Calculations on Mg4Cr2O7 in Cmce, No. 64 with PBE+U yield a mean atomic volume of 10.5 Å³/atom.

With PBEsol, we obtain for Fe2CoPt2Ru3 in Pmm2, No. 25 a mean atomic volume of 12.9 Å³/atom.

Calculations on ZrTaWC3 in P-3m1, No. 164 (under uniaxial strain of -2.4% in the [1-100] direction) with PET-MAD-S 1.6 (machine-learned potential) yield a mean atomic volume of 11.3 Å³/atom.

With rev-vdW-DF2, we obtain for GeSb2Te4 in R3m a mean atomic volume of 31.2 Å³/atom.

With PBE+D3(BJ), we obtain for 3R-MoS2 ((0001) biaxial strain, ε = -0.5%) a mean atomic volume of 17.0 Å³/atom. Measurements on unstrained MoS2 (R3m) find a volume of 17.73 Å³/atom (diffraction).

Calculations on InGe2TaO6 in P4/mmm, No. 123 with MACE-MPA-0 (machine-learned potential) yield a mean atomic volume of 13.8 Å³/atom.

Calculations on beta-Sn3N4 ((0001) biaxial strain, ε = -1%) with r2SCAN yield a mean atomic volume of 16.5 Å³/atom.

With LDA, we obtain for HfWN2 in P-6m2, No. 187 a mean atomic volume of 10.6 Å³/atom.

With r2SCAN, we obtain for WSe3 in P4/nmm, No. 129 a mean atomic volume of 35.0 Å³/atom.

Calculations on InGaO3 in R32 with SevenNet-0 (machine-learned potential) yield a mean atomic volume of 11.6 Å³/atom. In experiments on InGaO3 (P63/mmc), the volume is 11.42 Å³/atom (diffraction).

With LDA, we obtain for Ruddlesden-Popper Sr2HfO4 in I4/mmm, No. 139 a mean atomic volume of 14.6 Å³/atom.

With optB88-vdW, we obtain for Mo2Se3Te in P3m1 (-1.5% uniaxial strain along [11-20]) a mean atomic volume of 22.7 Å³/atom.